First-principles data

At the r2SCAN+rVV10 level, MnGeSi2N5 (space group Cm) shows a calculated direct band gap of 1.03 eV.
At the r2SCAN+U level, AlMo3O6 (space group R-3) shows a calculated direct band gap of 3.21 eV.
At the r2SCAN+rVV10 level, InSiPS2 (space group Cc) shows a calculated direct band gap of 2.31 eV.
According to HSE06, LuScCl4 (space group P-3m1) has a calculated direct band gap of 1.47 eV.
According to r2SCAN+rVV10, GaGeCO6 (space group P21/c) has a calculated direct band gap of 0.57 eV.
According to r2SCAN+rVV10, B2O3 (space group Cmcm) has a calculated direct band gap of 6.55 eV.
At the HSE06 level, Mg2NbN3 (space group C2/m) shows a calculated direct band gap of 2.17 eV.
According to HSE06, CuNiF7 (space group Imma) has a calculated direct band gap of 1.86 eV.
At the r²SCAN level, CaRu2O5 (space group P42/mnm) shows a calculated direct band gap of 0.45 eV.
At the HSE06 level, Ba2Ru3O8 (space group C2/m) shows a calculated direct band gap of 1.95 eV.
According to r2SCANh, Na3FeAs2 (space group Ibam) has a calculated direct band gap of 1.46 eV, a calculated density of 3.29 g/cm³ and a formation energy with respect to competing phases of 4 meV atom⁻¹.
According to r2SCAN+U, CuCd4O5 (space group P21/c) has a calculated direct band gap of 0.20 eV.
According to r2SCAN+rVV10, SbBS3 (space group P2_13) (no spin) has a calculated direct band gap of 2.33 eV.
According to r2SCANh, BaIn2O4 (space group P2_1/c) has a calculated direct band gap of 2.66 eV, a calculated band-gap energy (incl. SOC) of 2.66 eV, a calculated density of 6.97 g/cm³ and a formation energy with respect to competing phases of 19 meV atom⁻¹. Experimentally, BaIn2O4 (P21/c) has a band gap of 2.8 eV (monoclinic, powder, diffuse reflectance).
At the HSE06 level, 3R-LaCuO2 shows a calculated direct band gap of 3.94 eV.
At the HSE06 level, InAl3O6 (space group Pnma) shows a calculated direct band gap of 4.93 eV and a calculated density of 4.62 g/cm³.
According to HSE06, SrHgNb2O7 (space group Imma) has a calculated direct band gap of 4.27 eV, a calculated density of 6.65 g/cm³ and a formation energy with respect to competing phases of 4 meV atom⁻¹.
According to HSE06, Fe2Se3 (space group Pmmn) has a calculated direct band gap of 1.87 eV.
According to r²SCAN, Be2(BO3)(NO3) (space group P21) has a calculated direct band gap of 4.43 eV.
According to r²SCAN, Na3Zn2P3 (space group Imma) (no spin) has a calculated direct band gap of 0.73 eV.
At the r2SCAN+D4 level, Sb2Po2Se (space group Pnma) shows a calculated direct band gap of 0.30 eV.
At the r²SCAN level, Cs4CaI6 (space group R-3c) shows a calculated direct band gap of 4.45 eV.
At the r2SCAN+U level, LiCuO2 (space group Fd-3m) shows a calculated direct band gap of 1.43 eV.
According to r2SCAN+U, Sr3FeSbO7 (space group I4mm) has a calculated direct band gap of 2.20 eV.
At the HSE06 level, Sr3MgAs6O18I2 (space group P3) shows a calculated direct band gap of 3.73 eV.
According to HSE06, Mn2W2O9 (space group C2/c) has a calculated direct band gap of 2.86 eV.
According to HSE06, Li3YMn2Zr2N6 (space group Cm) has a calculated direct band gap of 2.59 eV.
At the r2SCAN+U level, Ac2Cu2O5 (space group P4_2/m) shows a calculated direct band gap of 1.53 eV.
At the HSE06 level, P3N5 (space group P21/c) shows a calculated direct band gap of 4.45 eV.
At the HSE06 level, kesterite Cu2MgSnS4 shows a calculated direct band gap of 1.54 eV. Experiment gives Cu2MgSnS4 (I-4) a band gap of 1.55 eV (film, optical absorption).
At the HSE06 level, ScAl3C3 (space group P63/mmc) shows a calculated direct band gap of 2.30 eV.
According to r²SCAN, Mg2Sc2O5 (space group Cm) has a calculated direct band gap of 3.56 eV.